DFT results

PBEsol+D3(BJ) predicts that InSb has a formation enthalpy of 0.0 eV per atom. Experimentally, it has a formation enthalpy of -30.5 kJ/mol (zincblende, 300 K).

PBE predicts that MgGeN₂ (R3̄m) (+1.6% uniaxial deformation along [0001]) has an atomic volume of 10 Å³/atom.

PBEsol gives CSi₅ (I4̄m2) a G_Hill of 69.26 GPa, a Young's modulus (Voigt–Reuss–Hill average) of 172.9 GPa, an elastic stiffness constant C11 of 197.3 GPa, an elastic stiffness constant C12 of 63.44 GPa, an elastic stiffness constant C13 of 77.29 GPa and an elastic stiffness constant C33 of 200.1 GPa.

PBEsol gives SnCuAg₂ (Pmn2₁) (-1.2% isotropic strain within the (001) plane) a calculated VBM–CBM gap of 0.0 eV.

r2SCAN gives MoC (P6₃/mmc) (external pressure of 10 GPa) a DOS near EF (about ±0.2 eV) of 0.359 states/eV per atom.

HSEsol predicts that Al₃ScC₃ (P6₃/mmc) (+1.5% isotropic strain within the (0001) plane) has a calculated minimum direct energy gap of 2.264 eV.

rSCAN predicts that YbH2 (Pnma) has an atomic volume of 11 Å³/atom. Measurements on it find a volume of 11.78 Å³/atom (diffraction).

PBEsol gives Sc₄AlN₅ (I4/m) an elastic stiffness constant C33 of 408.3 GPa, an elastic stiffness constant C44 of 176.1 GPa, a ν_VRH of 0.202, a longitudinal acoustic velocity (polycrystalline average) of 10.02 km/s, a vt (polycrystal) of 6.120 km/s and a θD^el of 914.6 K.

GFN1-xTB (tight binding) predicts that zinc-blende BP (F4̄3m) ([111] axis strained by +3%, remaining dimensions unchanged) has a lowest zone-center optical phonon frequency (negative if imaginary) of 736.9 1/cm.

PBEsol gives Hf₂ZnMgO₆ (R3) (+1% isotropic strain within the (112̄0) plane) an energy difference ΔE with respect to the unstrained lattice of 1.879 meV atom⁻¹ and an average in-plane stress (tensile positive) of 2.872 GPa.

PET-MAD-S 1.6 (machine-learned potential) predicts that Zn₂Cs₂Sb₂SeS₅ (Cm) has an atomic volume of 29 Å³/atom.

PBE+D3(BJ) gives Mg3ZnO4 (Pm-3m) (+2.4% shear strain between [001] and [110]) a calculated VBM–CBM gap of 2.3 eV.

PBEsol predicts that Ti4AlC2Sn (P-6m2) (+2.25% shear strain between [11-20] and [0001]) has a DOS near EF (about ±0.2 eV) of 0.353 states/eV per atom, an energy difference ΔE with respect to the unstrained lattice of 2.482 meV atom⁻¹ and a shear stress of 2.501 GPa.

LDA predicts that WTa3SeTe7 (Pm) (remark: doubtful: it includes the strain energy of another functional's geometry) has a formation enthalpy of -0.3 eV per atom.

rigid-ion Morse (force field) gives tetragonal GeO₂ ([100] axis strained by +1.6%, remaining dimensions unchanged) (remark: without LO-TO splitting) a highest Γ-point phonon frequency of 952 1/cm. Measurements on unstrained GeO2 (rutile-type, P42/mnm) find a highest zone-centre phonon of 873 cm⁻¹ (300 K, micro-Raman spectroscopy).

PBE gives PtNi (P3m1) (+0.8% isotropic strain within the (112̄0) plane) a magnetization M of 0.5 μB per atom. Measurements on unstrained Ni0.5Pt0.5 (alloy, Fm-3m) find a saturation moment per atom of 0.22 μB (average moment per atom).

WC predicts that ε-InSe (P6̄m2) has a calculated minimum direct energy gap of 0.168 eV. Experimentally, InSe (P-6m2) has a band gap of 1.31 eV (4 K, near-band-edge photoluminescence peak).

HSE06@PBE gives a freestanding sheet of SnO (uniaxially strained by -3% along a shortest lattice vector) a calculated VBM–CBM gap of 3.9 eV.

PBE+U predicts that GdTiO3Cl (C2/m) has an atomic volume of 16 Å³/atom.

PBEsol gives TiCu (R-3m) a crystal density of 6.694 g/cm^3, a mean nearest-neighbour (NN) spacing of 2.657 Å, a lattice parameter a of 2.657 Å, a lattice parameter c of 13.56 Å and a Cu-site bond length averaged over the 12 nearest neighbours of 2.694 Å. In the lab, TiCu (amorphous) shows a density of 6.25 g/cm³.

PBE gives PbK₂SiTe₄ (C2/m) (-1.5% isotropic strain within the (001) plane) a lattice parameter a of 16.58 Å, a unit-cell parameter b of 4.152 Å, a lattice parameter c of 7.995 Å, a crystal density of 5.090 g/cm^3, a mean nearest-neighbour (NN) spacing of 3.026 Å and a minimum distance from Te to its nearest neighbors of 2.784 Å.

PBEsol predicts that IrRu₃ (R3̄m) has a crystal density of 15.19 g/cm^3, a mean nearest-neighbour (NN) spacing of 2.658 Å, a lattice parameter a of 2.675 Å, a lattice parameter c of 26.23 Å and an Ir-site bond length averaged over the 12 nearest neighbours of 2.688 Å.

PBEsol predicts that In₄O₄SeS (P6̄m2) (-1% isotropic strain within the (0001) plane) has an energy difference ΔE with respect to the unstrained lattice of 2.103 meV atom⁻¹ and an average in-plane stress (tensile positive) of -2.019 GPa.

PET-OMAD-S (machine-learned potential) gives AlScN₂ (P3m1) (remark: without LO-TO splitting) a highest Γ-point phonon frequency of 665 1/cm.

PBE gives AlGa₂ScSe₆ (Cm) (external pressure of 3 GPa) a CBM effective mass of 0.32 m₀.

PET-MAD-S 1.6 (machine-learned potential) gives In₂Zr₃Ba₃N₂ (P4̄m2) a formation enthalpy of -0.5 eV per atom.

r2SCAN+rVV10+SOC predicts that Sn₃Ge₃Si₂ (P3m1) has an atomic volume of 26 Å³/atom.

PET-OMat-S (machine-learned potential) predicts that L12 Co₃W has a lowest zone-center optical phonon frequency (negative if imaginary) of 143.9 1/cm.

PET-OMat-S (machine-learned potential) predicts that PbSiS3 (R3c) (+2% uniaxial strain along [0001], other dimensions held) has an energy difference ΔE with respect to the unstrained lattice of 1.128 meV atom⁻¹ and a uniaxial stress (tension positive) of 0.596 GPa.

PBEsol gives VFeO₄ (Cmcm) a magnetization M of 0.8 μB per atom.

PW91 gives WMoO6 (P21) (remark: doubtful) a CBM effective mass of 0.47 m₀.

r2SCAN gives AlCu (P-1) a lattice parameter a of 4.061 Å, a unit-cell parameter b of 6.317 Å, a lattice parameter c of 6.333 Å, a crystal density of 5.497 g/cm^3, a mean nearest-neighbour (NN) spacing of 2.448 Å and a minimum distance from Al to its nearest neighbors of 2.384 Å. Experimentally, AlCu (η, C2/m) has a density of 5.31 g/cm³.